First-principles data

| formula | symmetry | system | method | remark | result | experimental value |
|---|---|---|---|---|---|---|
| AlAs$_6$Ga$_3$In$_2$ | P1 | - | DFT (r2SCAN) | - | ΔH$_f$ -0.4 eV atom⁻¹ | - |
| Br$_7$CuRb$_2$ | I4/mmm | - | GW (G0W0@PBE) | - | theoretical lowest direct bandgap 1.776 eV | - |
| B$_2$GeHf$_4$Zn | P$\bar{6}$m2 | - | DFT (r2SCAN) | - | theoretical band gap 0.0 eV | - |
| AsB$_4$P$_3$ | I$\bar{4}$2m | uniaxial strain ∥ [001]: -2% | GFN1-xTB (tight binding) | - | energy difference ΔE with respect to the unstrained lattice 3.882 meV/atom; tension-positive uniaxial stress -5.049 GPa | - |
| osmium tetroxide (OsO$_4$) | I$\bar{4}$2m | - | HSE06+D3 | - | cell volume per atom 18 Å³/atom | OsO4 (C2): volume 16.43 Å³/atom (diffraction) |
| La$_2$Pt | R$\bar{3}$m | - | DFT (r2SCAN) | doubtful: it relaxed to a cell whose proportions differ from the given one's by over 8% | theoretical band gap 0.0 eV | - |
| GeSeTe | - | nanosheet, under an in-plane biaxial strain of +1% | DFT (r2SCAN) | - | mean distance to the closest neighbouring atom 2.667 Å; thickness excluding van der Waals radii 3.232 Å; d$_{min}$(Te–first shell) 2.810 Å; longest Te–neighbour distance in the first coordination sphere 2.810 Å | - |
| Ir$_2$LiSc$_4$ | R$\bar{3}$m | - | MACE-MPA-0 (machine-learned potential) | - | cell volume per atom 19 Å³/atom | - |
| HfCr4Al3 | P4/mmm | - | rVV10 | - | electronic density of states near the Fermi level (within about 0.2 eV) 0.633 states/eV per atom; spin polarization P close to the Fermi level -24.98 %; Hill shear modulus 84.03 GPa; E$_{Hill}$ 207.7 GPa; elastic stiffness constant C$_{11}$ 210.7 GPa; elastic stiffness constant C$_{12}$ 94.81 GPa | - |
| Mg8SeTe7 | Pmm2 | +4.5% uniaxial strain along [010], other dimensions held | r2SCAN0 | - | theoretical lowest direct bandgap 3.760 eV | - |
| AgBaMg$_2$Si | I4mm | - | PET-OMAD-S (machine-learned potential) | - | bulk modulus B$_0$ 43 GPa | - |
| NbRhV$_4$ | F$\bar{4}$3m | uniaxial strain ∥ [001]: +1.5% | DFT (LDA) | - | electronic density of states near the Fermi level (within about 0.2 eV) 1.239 states/eV per atom; energy difference ΔE with respect to the unstrained lattice 1.702 meV/atom; tension-positive uniaxial stress 2.648 GPa | - |
| MnRu3Ga4 | P4/mmm | - | hybrid DFT (HSE06) | - | magnetization M 0.5 μB per atom | - |
| Pt5PdGe3 | Amm2 | - | vdW-DF2 | - | electronic density of states near the Fermi level (within about 0.2 eV) 0.265 states/eV per atom | - |
| C$_2$Lu$_2$N$_4$O | C2/c | - | HSE06+BSE | doubtful | ground-state direct-exciton binding energy 0.614 eV; real part of the complex refractive index at 589 nm with excitonic effects 2.235 | - |
| ordered Hf$_{0.75}$Zr$_{0.25}$O$_2$ | P$\bar{4}$m2 | ε$_{biax}$ = -1% in the (001) plane | DFT (r2SCAN) | doubtful | hole effective mass (harmonic mean over directions) 1.229 m_0; energy difference ΔE with respect to the unstrained lattice 4.601 meV/atom | - |